DFT results

PBEsol gives rutile-type ZrO2 a Hill-averaged shear modulus G_H of 94.72 GPa, a Hill-averaged Young's modulus of 247.1 GPa, an elastic constant C11 of 254.5 GPa, an elastic constant C12 of 183.1 GPa and an elastic constant C13 of 150.0 GPa. Measurements on ZrO2 (monoclinic, P21/c) find a shear modulus of 96.5 GPa. Measurements on ZrO2 (phase not stated) find a Young's modulus of 207 GPa (ceramic). MACE-MPA-0 (machine-learned potential) gives Mo7CrN8 (Pmm2) a Hill-averaged shear modulus G_H of 203.1 GPa, a Hill-averaged Young's modulus of 521.7 GPa, a ν_H of 0.284, a speed of sound (longitudinal, polycrystalline) of 8.704 km/s, a polycrystalline transverse sound velocity of 4.778 km/s and a Debye temperature (elastic) of 742.3 K. PET-OMat-S+D3(BJ) (machine-learned potential) predicts that Janus SnSSe has a Hill-averaged shear modulus G_H of 19.98 GPa, a Hill-averaged Young's modulus of 50.50 GPa, an elastic constant C11 of 112.0 GPa, an elastic constant C12 of 31.29 GPa, an elastic constant C13 of 15.65 GPa and an elastic constant C33 of 32.90 GPa. PET-OMat-S (machine-learned potential) gives Mg4CdCuO6 (P2/m, #10) a Hill-averaged shear modulus G_H of 74.82 GPa and a Hill-averaged Young's modulus of 189.5 GPa. LDA predicts that ordered Mg0.5Hg0.5Se (P-4m2, #115) has a Hill-averaged shear modulus G_H of 13.63 GPa, a Hill-averaged Young's modulus of 37.81 GPa, an elastic constant C11 of 81.75 GPa, an elastic constant C12 of 40.18 GPa and an elastic constant C13 of 49.69 GPa. PET-OMAD-S (machine-learned potential) gives Zr2Rh4AlPb (R-3m, #166) a Hill-averaged shear modulus G_H of 27.51 GPa, a Hill-averaged Young's modulus of 77.95 GPa, an elastic constant C11 of 248.4 GPa, an elastic constant C12 of 148.2 GPa, an elastic constant C13 of 115.5 GPa and an elastic constant C33 of 180.5 GPa. MACE-MPA-0+D3(BJ) (machine-learned potential) gives ordered Hf1.5Zr1.5GeO8 (C2, #5) a Hill-averaged shear modulus G_H of 59.84 GPa, a Hill-averaged Young's modulus of 164.2 GPa, a ν_H of 0.372, a speed of sound (longitudinal, polycrystalline) of 6.206 km/s, a polycrystalline transverse sound velocity of 2.805 km/s and a Debye temperature (elastic) of 423.3 K. PBE+D3(BJ) predicts that InBAs2 (P-4m2, #115) has a Hill-averaged shear modulus G_H of 41.67 GPa, a Hill-averaged Young's modulus of 105.7 GPa, an elastic constant C11 of 130.8 GPa, an elastic constant C12 of 33.40 GPa, an elastic constant C13 of 53.37 GPa and an elastic constant C33 of 149.8 GPa. SevenNet-l3i5 (machine-learned potential) gives Al (Fm-3m, #225) a Hill-averaged shear modulus G_H of 17.54 GPa, a Hill-averaged Young's modulus of 48.86 GPa, an elastic constant C11 of 103.6 GPa, an elastic constant C12 of 62.06 GPa, an elastic constant C44 of 15.66 GPa and a ν_H of 0.393. In experiments on it, the shear modulus is 25 GPa, the Young's modulus is 70 GPa (fcc), the C11 is 106.75 GPa (single crystal, 298 K), the C12 is 60.41 GPa (single crystal, 300 K), the C44 is 28.3 GPa (at room temperature, on a single crystal) and the Poisson's ratio is 0.33 (fcc). SevenNet-l3i5 (machine-learned potential) predicts that KSbP2 (Fd-3m) has a Hill-averaged shear modulus G_H of 23.91 GPa, a Hill-averaged Young's modulus of 67.17 GPa, an elastic constant C11 of 134.5 GPa, an elastic constant C12 of 108.4 GPa and an elastic constant C44 of 35.79 GPa. PET-OMat-S (machine-learned potential) gives MoSnPt2S8 (C2/m, #12) a Hill-averaged shear modulus G_H of 23.15 GPa, a Hill-averaged Young's modulus of 58.69 GPa, a ν_H of 0.268, a speed of sound (longitudinal, polycrystalline) of 3.677 km/s, a polycrystalline transverse sound velocity of 2.071 km/s and a Debye temperature (elastic) of 244.5 K. PBEsol predicts that wurtzite GaN has a Hill-averaged shear modulus G_H of 105.0 GPa, a Hill-averaged Young's modulus of 265.0 GPa, an elastic constant C11 of 336.8 GPa, an elastic constant C12 of 124.9 GPa, an elastic constant C13 of 92.34 GPa and an elastic constant C33 of 375.3 GPa. In experiments on it, the shear modulus is 118 GPa, the Young's modulus is 295 GPa (nanoindentation), the C11 is 390 GPa (298 K), the C12 is 145 GPa (wurtzite, single crystal, bulk), the C13 is 106 GPa (wurtzite, single crystal, bulk) and the C33 is 398 GPa (wurtzite). AM05 predicts that KGeI2Br (P4/mmm) has a Hill-averaged shear modulus G_H of 11.81 GPa, a Hill-averaged Young's modulus of 29.95 GPa, an elastic constant C11 of 49.46 GPa, an elastic constant C12 of 6.71 GPa and an elastic constant C13 of 7.61 GPa. PET-OMat-S (machine-learned potential) gives Zr3Co3Ge2Si (P-62m, #189) a Hill-averaged shear modulus G_H of 76.03 GPa, a Hill-averaged Young's modulus of 196.3 GPa, an elastic constant C11 of 226.8 GPa, an elastic constant C12 of 105.9 GPa, an elastic constant C13 of 125.0 GPa and an elastic constant C33 of 251.7 GPa. PBE predicts that MgPbO3 (R3c, #161) has a Hill-averaged shear modulus G_H of 64.57 GPa, a Hill-averaged Young's modulus of 163.8 GPa, an elastic constant C11 of 220.6 GPa, an elastic constant C12 of 90.56 GPa and an elastic constant C13 of 67.35 GPa. PET-OMat-S (machine-learned potential) predicts that PbSnTe2 (R-3m, #166) has a Hill-averaged shear modulus G_H of 19.59 GPa, a Hill-averaged Young's modulus of 50.13 GPa, an elastic constant C11 of 62.20 GPa, an elastic constant C12 of 18.68 GPa, an elastic constant C13 of 31.56 GPa and an elastic constant C33 of 53.13 GPa. PBEsol gives KLiTa2O6 (R3) a Hill-averaged shear modulus G_H of 26.56 GPa, a Hill-averaged Young's modulus of 68.57 GPa, an elastic constant C11 of 187.9 GPa, an elastic constant C12 of 91.15 GPa and an elastic constant C13 of 15.81 GPa. r2SCAN predicts that zinc blende AlSb (cell parameters taken from GaSb) has a Hill-averaged shear modulus G_H of 32.61 GPa, a Hill-averaged Young's modulus of 83.14 GPa, an elastic constant C11 of 91.49 GPa, an elastic constant C12 of 46.54 GPa and an elastic constant C44 of 41.85 GPa. As measured, unstrained AlSb (F-43m) has a Young's modulus of 83 GPa (polycrystal, 298 K) and a C44 of 41.5 GPa (300 K). As measured, unstrained AlSb (sphalerite, F-43m) has a C11 of 89.39 GPa (300 K, ultrasonic wave propagation). As measured, unstrained AlSb (zincblende, F-43m) has a shear modulus of 31.1 GPa (isotropic polycrystal average) and a C12 of 44.25 GPa (300 K). SevenNet-0 (machine-learned potential) predicts that Ir2PtNiSi4 (Pm, #6) has a Hill-averaged shear modulus G_H of 39.21 GPa, a Hill-averaged Young's modulus of 108.4 GPa, a ν_H of 0.382, a speed of sound (longitudinal, polycrystalline) of 4.345 km/s, a polycrystalline transverse sound velocity of 1.896 km/s and a Debye temperature (elastic) of 262.8 K. PET-OMat-S (machine-learned potential) gives InGaAlSb3 (Pmm2, #25) a Hill-averaged shear modulus G_H of 22.94 GPa, a Hill-averaged Young's modulus of 58.22 GPa, a ν_H of 0.269, a H_V (empirical estimate) of 3.465 GPa, a speed of sound (longitudinal, polycrystalline) of 3.824 km/s and a polycrystalline transverse sound velocity of 2.150 km/s. PET-MAD-S 1.6 (machine-learned potential) predicts that Cu2CdSiSe4 (I-4, #82) has a Hill-averaged shear modulus G_H of 23.53 GPa, a Hill-averaged Young's modulus of 62.76 GPa, an elastic constant C11 of 82.01 GPa, an elastic constant C12 of 51.82 GPa, an elastic constant C13 of 53.67 GPa and an elastic constant C33 of 82.92 GPa. SevenNet-0 (machine-learned potential) gives CuAu-ordered Ga2PAs (P-4m2) (on the lattice of Al2PAs) a Hill-averaged shear modulus G_H of 29.67 GPa, a Hill-averaged Young's modulus of 77.79 GPa, an elastic constant C11 of 108.5 GPa, an elastic constant C12 of 39.41 GPa, an elastic constant C13 of 53.78 GPa and an elastic constant C33 of 106.6 GPa. SevenNet-0 (machine-learned potential) predicts that Ti3Hf2C2N3 (Cm, #8) has a Hill-averaged shear modulus G_H of 131.1 GPa and a Hill-averaged Young's modulus of 336.5 GPa. MACE-MPA-0 (machine-learned potential) predicts that LuVCd (Fmm2, #42) (remark: doubtful: it relaxed to a cell whose proportions differ from the given one's by over 8%) has a Hill-averaged shear modulus G_H of 28.27 GPa, a Hill-averaged Young's modulus of 74.44 GPa, a ν_H of 0.317, a speed of sound (longitudinal, polycrystalline) of 3.453 km/s, a polycrystalline transverse sound velocity of 1.789 km/s and a Debye temperature (elastic) of 215.4 K. GFN1-xTB (tight binding) predicts that ST12 Ge has a Hill-averaged shear modulus G_H of 38.20 GPa, a Hill-averaged Young's modulus of 94.24 GPa, an energy with respect to the hexagonal diamond structure of 144.0 meV atom⁻¹, a ν_H of 0.234 and a H_V (empirical estimate) of 5.768 GPa. Experimentally, Ge (Fd-3m) has a shear modulus of 53 GPa, a Young's modulus of 132 GPa, a Poisson's ratio of 0.207 (isotropic average of measured elastic constants) and a microindentation hardness of 7.644 GPa. PBE predicts that InBNP (P3m1, #156) (cell parameters taken from GaBNP) has a Hill-averaged shear modulus G_H of 47.71 GPa, a Hill-averaged Young's modulus of 134.2 GPa, an elastic constant C11 of 352.4 GPa, an elastic constant C12 of 151.2 GPa and an elastic constant C13 of 149.0 GPa. MACE-MPA-0 (machine-learned potential) predicts that ScAlO3 (P4/mbm, #127) has a Hill-averaged shear modulus G_H of 117.7 GPa, a Hill-averaged Young's modulus of 296.3 GPa, an energy relative to the R-3c phase of 128.9 meV atom⁻¹, a ν_H of 0.258, a speed of sound (longitudinal, polycrystalline) of 9.321 km/s and a polycrystalline transverse sound velocity of 5.321 km/s. In the lab, ScAlO3 (perovskite, Pnma) shows a shear modulus of 140 GPa (isotropic aggregate), a longitudinal speed of sound of 10.08 km/s (isotropic aggregate value) and a transverse speed of sound of 5.72 km/s (isotropic aggregate value). GFN1-xTB (tight binding) gives ordered Sn0.125Si0.875 (Pm, #6) a Hill-averaged shear modulus G_H of 39.28 GPa, a Hill-averaged Young's modulus of 101.5 GPa, a ν_H of 0.292, a H_V (empirical estimate) of 5.931 GPa, a speed of sound (longitudinal, polycrystalline) of 6.849 km/s and a polycrystalline transverse sound velocity of 3.713 km/s. SevenNet-l3i5 (machine-learned potential) gives Ca2CdZnS4 (P4/mmm) a Hill-averaged shear modulus G_H of 32.40 GPa, a Hill-averaged Young's modulus of 82.86 GPa, an elastic constant C11 of 114.4 GPa, an elastic constant C12 of 37.83 GPa, an elastic constant C13 of 34.05 GPa and an elastic constant C33 of 121.0 GPa. PBEsol predicts that HScO2 (Pa-3) has a Hill-averaged shear modulus G_H of 90.46 GPa, a Hill-averaged Young's modulus of 232.6 GPa, an elastic constant C11 of 320.4 GPa, an elastic constant C12 of 110.9 GPa and an elastic constant C44 of 82.02 GPa. PET-OMat-S (machine-learned potential) predicts that KLaHf2O6 (Pmm2, #25) has a Hill-averaged shear modulus G_H of 82.03 GPa, a Hill-averaged Young's modulus of 207.0 GPa, a ν_H of 0.262, a speed of sound (longitudinal, polycrystalline) of 5.844 km/s, a polycrystalline transverse sound velocity of 3.321 km/s and a Debye temperature (elastic) of 455.1 K. PET-OMat-S (machine-learned potential) gives B2 CoAl (Pm-3m, #221) a Hill-averaged shear modulus G_H of 101.8 GPa and a Hill-averaged Young's modulus of 256.0 GPa. Experiment gives it a Young's modulus of 294 GPa (B2).